BeAs2 (space group C2/c), +1.6% biaxial strain in the (001) plane, other dimensions held
functional: rMS-RPBEl
theoretical energy gap: 0.6 eV

Al2SnI6 (space group #146), same cell size and shape as Ga2SnI6
functional: B3PW91
theoretical energy gap: 3.2 eV

C22H8S6 (space group #2)
functional: HSE06+D3
theoretical energy gap: 1.6 eV

Ca2Cu2Cr2TeS5 (space group Pm)
functional: mBJ
theoretical energy gap: 0.6 eV

CuNCO (space group Cm)
functional: r2SCAN+rVV10
theoretical energy gap: 2.5 eV

CsRb2I3Br6 (space group C2/m)
functional: r2SCAN meta-GGA
theoretical energy gap: 2.1 eV

Li2InAlSSe3 (space group #1)
functional: PBE0
theoretical energy gap: 4.0 eV

γ-Ba4Ta2O9 (space group #176), under uniaxial strain of +1.2% in the [1-100] direction
functional: LC-ωPBE
theoretical energy gap: 11.0 eV

Al5As3Se3 (space group #25), at 1.5 GPa
functional: HSE06 hybrid DFT
theoretical energy gap: 2.0 eV

Ba2La2O5 (space group #14)
functional: GW (G0W0 from PBEsol)
remark: doubtful: the step to a band edge, which was taken from another method's bands, may not hold here
theoretical energy gap: 5.5 eV

AgAlO2 (silver aluminate) (space group #194)
functional: WC
theoretical energy gap: 1.5 eV
experimental value: AgAlO2 (Pna21): band gap = 2.83 eV

PbCdS2 (space group #156), at 0.5 GPa
functional: HSE06@PBE
theoretical energy gap: 1.8 eV